Cl$_2$Li$_4$O$_3$Pb$_2$ [C2/m] by HSE06 → net spin moment 0.0 μ_B/atom
Hg$_2$Se$_4$Sn [Pmn2$_1$] by r2SCAN+rVV10 → ΔE$_f$ -0.3 eV/atom
Zn3SiAs2Te2 [P-4m2] by HSE06 → computed minimum direct energy gap 0.92 eV
potassium cyanide (KCN) [Cc] by HSE06 → computed minimum direct energy gap 6.90 eV
KAgCuF4 [I-4m2] by r2SCAN+rVV10 → ρ 4.39 g/cc, cohesive energy 3.59 eV/atom
TaI2Cl2 [Immm] by r2SCAN+rVV10 → ρ 5.57 g/cc, formation energy ΔE$_{cp}$ relative to the most competing phases -22 meV per atom, cohesive energy 3.89 eV/atom
F$_4$Lu$_2$S [R$\bar{3}$m] by r2SCAN+rVV10 → computed electronic band gap 4.6 eV
B$_2$IrOsYb [Fdd2], spin-unpolarized by r²SCAN → computed electronic band gap 0.0 eV
EuHfO3 [Pm-3m] by r²SCAN → mean atomic volume 14 Å³/atom
LiO$_6$SbSc$_2$ [Pmn2$_1$] by PBEsol → ρ 4.50 g/cc
copper(II) bromide (CuBr$_2$) [C2/m] by r2SCAN+rVV10 → maximum local magnetic moment 0.47 μ_B, magnetization 0.00 T, energy of the lowest non-ferromagnetic order relative to the ferromagnetic state -27 meV per magnetic atom; vs experiment: ordered moment 0.39 μB (for Cu, 1.8 K, neutron powder diffraction)
Be$_4$O$_7$Y$_2$ [P$\bar{4}$] by HSE06 → computed minimum direct energy gap 3.26 eV
Li2BaSn [Pmmn] by PBE → net spin moment 0.0 μ_B/atom
ZnNiO2 [I41/amd] by r²SCAN → net spin moment 0.0 μ_B/atom
BCoTa [P$\bar{6}$2m] by PBE → mean atomic volume 11 Å³/atom
As$_2$S [Pmmn] by r2SCAN+rVV10 → ρ 3.97 g/cc, cohesive energy 3.11 eV/atom, Fermi-level density of states 0.008 per eV per atom